thiospinel ZnCr2S4 | DFT-PBE | maximum local spin moment: 2.687 μ_B
Sc9Al9SN17 (space group P31m) | LAK | maximum local spin moment: 0.185 μ_B
rhombohedral BiFeO3 (space group R3c) | PBE+rVV10L+U | maximum local spin moment: 4.270 μ_B; vs experiment: ordered moment 3.8 μB (for Fe, approximate)
ordered Ga0.5Al0.5Sb (space group P3m1), neutral antisite antimony on the gallium sublattice, calculated in a cell of 36 atoms | DFT-HSE06 | maximum local spin moment: 0.000 μ_B
GdAlO3 (space group R-3c) | r2SCAN+rVV10 | maximum local spin moment: 6.758 μ_B; vs experiment: GdAlO3 (Pnma): ordered moment 6.1 μB (for Gd, below 0.83 of the Néel temperature, neutron diffraction)
InAlPAs (space group R3m), neutral vacant arsenic site (next to 3 Al and 1 In), calculated in a cell of 32 atoms | r2SCAN+D3(BJ)-ATM | maximum local spin moment: 0.066 μ_B
BaFeF4 (space group Cmc2_1) | PBEsol+U | maximum local spin moment: 3.719 μ_B; vs experiment: ordered moment 4.1 μB (for Fe, 4.2 K)
Hf2GeSiO8 (space group I-4), neutral vacant hafnium site (site 1 of 2), calculated in a cell of 24 atoms | DFT-PBE | maximum local spin moment: 0.464 μ_B
VOBr, two-dimensional (2D) nanosheet | HSEsol | maximum local spin moment: 1.874 μ_B
TiVO4(100) surface (space group Cmmm), film thickness 6.4 Å | DFT-PBEsol | maximum local spin moment: 0.948 μ_B
CoAl2O4 (space group Fd-3m) | DFT-r2SCAN | maximum local spin moment: 2.431 μ_B; vs experiment: ordered moment 2.4 μB (spinel, powder, for Co, 1.6 K, zero-field 59Co NMR with measured hyperfine coupling)
vacancy-ordered double perovskite Rb2PtCl6, neutral vacant rubidium site, calculated in a cell of 36 atoms | DFT-PBE | maximum local spin moment: 0.091 μ_B
CdMnTe2 (space group P-3m1), (11-20) surface, 8.1 Å film | DFT-PBEsol | maximum local spin moment: 4.151 μ_B
MnZnBr4 (space group P2/m) | rev-vdW-DF2 | maximum local spin moment: 4.385 μ_B
Zr4CrN5 (space group Immm) | DFT-HSE06 | maximum local spin moment: 2.781 μ_B
GeCr2SiSe6 (space group R3), two-dimensional (2D) nanosheet, 2 layers thick | HSEsol | maximum local spin moment: 3.112 μ_B
ordered Hf0.75Zr0.25O2 (space group I-42m), neutral lithium interstitial defect, calculated in a cell of 24 atoms | DFT-PBEsol | maximum local spin moment: 0.177 μ_B
InGa2Al2N5 (space group Cm), neutral vacant nitrogen site (next to 3 Ga and 1 In), calculated in a cell of 30 atoms | DFT-r2SCAN | maximum local spin moment: 0.101 μ_B
Ta3SbO10 (space group Pm), nitrogen atom occupying an oxygen lattice site (site 1 of 10), doped with 10% nitrogen | DFT-PBE (remark: doubtful) | maximum local spin moment: 0.606 μ_B
rutile-type VF2(001) surface, film thickness 6.6 Å | PBE+U | maximum local spin moment: 2.790 μ_B
GeCrTe3 (space group R-3), two-dimensional (2D) nanosheet, 1-layer-thick film | LDA+U | maximum local spin moment: 3.356 μ_B
CrPS4 (space group C2/m), two-dimensional (2D) nanosheet, 1-layer-thick film | rev-vdW-DF2 | maximum local spin moment: 2.779 μ_B
MgPb3O4 (space group P4mm), thallium atom occupying a lead lattice site (site 3 of 3), substituted fraction x = 1/12 | LAK | maximum local spin moment: 0.102 μ_B
cubic CoGe(001) surface, film thickness 9.3 Å | DFT-r2SCAN | maximum local spin moment: 1.142 μ_B
CuCrS2 (space group R3m), (11-20) surface, 3.5 Å film | DFT-HSE06 | maximum local spin moment: 3.345 μ_B
ordered InSb0.75As0.25 (space group P-43m), neutral antisite arsenic on the indium sublattice, calculated in a cell of 32 atoms | DFT-HSE06 | maximum local spin moment: 0.000 μ_B
layered α-LiAlO2, neutral hydrogen interstitial defect, calculated in a cell of 28 atoms | DFT-PBEsol (remark: doubtful) | maximum local spin moment: 0.304 μ_B
Li2CuW2O8 (space group P-1) | revTPSS | maximum local spin moment: 0.626 μ_B; vs experiment: ordered moment 0.65 μB (for Cu, at 1.5 K, by neutron diffraction, on a polycrystal)
HfV2TiO8 (space group Pmmm) | DFT-HSE06 | maximum local spin moment: 0.827 μ_B
β-Ge3N4 (space group P6_3/m), neutral vacant germanium site, calculated in a cell of 28 atoms | DFT-PBE (remark: doubtful) | maximum local spin moment: 0.340 μ_B
NaCrSe2(11-20) surface (space group R-3m), film thickness 3.7 Å | DFT-r2SCAN | maximum local spin moment: 3.233 μ_B
Ce2O2Te (space group I4/mmm) | HSEsol | maximum local spin moment: 0.966 μ_B